Calculated properties

Task: estimate the rev-vdW-DF2 result for ScGe2SbTe5 in P3m1 (+2.25% shear strain between [11-20] and [0001]).
Answer: avg. NN distance rNN 2.922 angstrom, minimum first-shell coordination distance d_min of Ge 2.899 angstrom and maximum first-shell bond length around germanium 3.118 angstrom

Q: What does DFT (PBE) give for anduoite (ruthenium diarsenide)?
A: The K0 is 151 GPa.

Q: What does LDA (VWN) give for Ti2HfCN2 in Imm2?
A: The computed VBM–CBM gap is 0.0 eV.

Task: estimate the DFT (LDA) result for InAlGa2N3P in Pm (-1% biaxial strain in the (001) plane).
Answer: cell volume per atom 14 Å^3/atom

Task: estimate the DFT (r2SCAN) result for Hf5TaC4 in No. 164 (remark: doubtful: the k-mesh, or the interpolation on it, may be too coarse).
Answer: average DOS within approximately ±0.2 eV of the Fermi level 0.353 states/eV per atom

Q: What does DFT (LDA) give for rutile tungsten dioxide in No. 136 (+2.4% biaxial strain in the (001) plane, other dimensions held)?
A: The computed VBM–CBM gap is 0.0 eV.

Task: estimate the GFN1-xTB (tight binding) result for HfTi6C7 in No. 166 (at 12 GPa).
Answer: cell volume per atom 10 Å^3/atom

Task: estimate the DFT (PBEsol) result for alpha-quartz silica (+2.4% biaxial strain in the (0001) plane, other dimensions held).
Answer: electron effective mass m* 0.51 m0
Measurements on SiO2 (amorphous) find an electron mass of 0.5 m_e (film, tunnelling effective mass, thermally grown thin oxide, Fowler-Nordheim tunnelling).

Q: What does DFT (PBE) give for Sc3GaO6 in No. 146 (on the lattice of In3GaO6)?
A: The avg. NN distance rNN is 2.078 angstrom and the average nearest-neighbor distance at the 6-coordinate Sc site is 2.192 angstrom.

Task: estimate the SCAN result for a sheet of Bi2Te2Se.
Answer: E_vac − E_CBM 4.5 eV

Task: estimate the rVV10 result for Sr2PdZnSi6 in No. 8 (at 20 GPa).
Answer: average DOS within approximately ±0.2 eV of the Fermi level 0.214 states/eV per atom

Q: What does PW91 give for Ru2PtCoSi4 in No. 6?
A: The average DOS within approximately ±0.2 eV of the Fermi level is 0.377 states/eV per atom.

Task: estimate the GLLB-SC result for YGaAl4N6 in Cm (+3% biaxial strain in the (100) plane).
Answer: hole conductivity effective mass (directional harmonic mean) 1.470 m0

Q: What does SevenNet-l3i5 (machine-learned potential) give for hafnium oxide in No. 60?
A: The ΔEf is -3.5 eV per atom.
When HfO2 (phase not stated) is measured, the formation enthalpy is -1140 kJ/mol (298 K).

Task: estimate the DFT (PBEsol) result for Be3B2O6 in No. 136 (-3% uniaxial strain along [100], other dimensions held).
Answer: strain-induced change in total energy 6.890 meV atom⁻¹ and σ_uniaxial (tensile > 0) -10.39 GPa

Task: estimate the SevenNet-0 (machine-learned potential) result for Cu2AsBr in No. 156 (-3% uniaxial strain along [11-20]).
Answer: strain-induced change in total energy 0.522 meV atom⁻¹ and σ_uniaxial (tensile > 0) -0.291 GPa

Q: What does DFT (PBEsol) give for Pd2Ni5 in R-3m (spins ferromagnetic)?
A: The net magnetization is 0.6 μB/atom.

Task: estimate the r²SCAN+SOC result for Al2PSb in R3m.
Answer: computed direct gap Eg,dir 0.667 eV

Q: What does MACE-MPA-0 (machine-learned potential) give for LaLuAl2O6 in No. 164 (remark: without LO-TO splitting)?
A: The highest optical phonon frequency at Γ is 831 1/cm.

Task: estimate the DFT (PBE) result for andalusite (Al2SiO5) (-0.75% biaxial strain in the (001) plane).
Answer: a 7.818 angstrom, cell length b 7.921 angstrom, c lattice constant 5.637 angstrom, D_calc 3.083 g/cm^3, avg. NN distance rNN 1.713 angstrom and minimum first-shell coordination distance d_min of O 1.632 angstrom
In experiments on Al2SiO5 (andalusite, Pnnm), a = 7.798, b = 7.903 Å (single crystal, 298 K, Pnnm setting, single-crystal X-ray diffraction, on the paper's own axes). In experiments on unstrained Al2SiO5 (andalusite, Pnnm), the density is 3.1 g/cm³.

Task: estimate the PBE+D3(BJ) result for AlB7N8 in No. 25 (at 3 GPa).
Answer: electron effective mass m* 0.52 m0

Q: What does DFT (PBE) give for nickel monosilicide in No. 123?
A: The average DOS within approximately ±0.2 eV of the Fermi level is 0.439 states/eV per atom.

Q: What does rev-vdW-DF2 give for InGaCl2Br2 in C2/m (+2% biaxial strain in the (100) plane)?
A: The a is 11.47 angstrom, the cell length b is 3.776 angstrom, the c lattice constant is 8.335 angstrom, the D_calc is 4.161 g/cm^3, the avg. NN distance rNN is 2.613 angstrom and the minimum first-shell coordination distance d_min of In is 3.282 angstrom.

Task: estimate the DFT (PBE) result for Hf3TaSi8 in No. 21.
Answer: average DOS within approximately ±0.4 eV of the Fermi level 0.252 states/eV per atom

Q: What does DFT (LDA) give for B4 magnesium oxide?
A: The computed direct gap Eg,dir is 3.228 eV.
In experiments on MgO (rock-salt, Fm-3m), the band gap is 7.8 eV (approximate).

Task: estimate the MACE-MPA-0 (machine-learned potential) result for MoW2S9 in No. 65 (at 4 GPa).
Answer: cell volume per atom 25 Å^3/atom

Task: estimate the hybrid DFT (HSE06) result for KNbCl6 in F-43m (+0.8% biaxial strain in the (001) plane).
Answer: computed VBM–CBM gap 3.0 eV

Task: estimate the MACE-MPA-0 (machine-learned potential) result for La2PbSnO6 in No. 148 (+2.4% uniaxial strain along [11-20], other dimensions held).
Answer: strain-induced change in total energy 5.133 meV atom⁻¹ and σ_uniaxial (tensile > 0) 4.033 GPa

Q: What does DFT (PBEsol) give for Ce3HfO8 in No. 123?
A: The cell volume per atom is 12 Å^3/atom.

Q: What does DFT (PBEsol) give for Ca2TiMnO6 in No. 123 (remark: not the ground state)?
A: The D_calc is 4.277 g/cm^3, the avg. NN distance rNN is 2.024 angstrom, the a is 3.793 angstrom, the c lattice constant is 7.529 angstrom and the average nearest-neighbor distance at the 12-coordinate Ca site is 2.676 angstrom.

Q: What does DFT (r2SCAN) give for ordered In0.25Al0.75N in No. 8 (-1.5% uniaxial strain along [010]) (remark: doubtful)?
A: The hole conductivity effective mass (directional harmonic mean) is 0.820 m0.

Q: What does DFT (PBE) give for YCu6Al6 in No. 71?
A: The cell volume per atom is 15 Å^3/atom.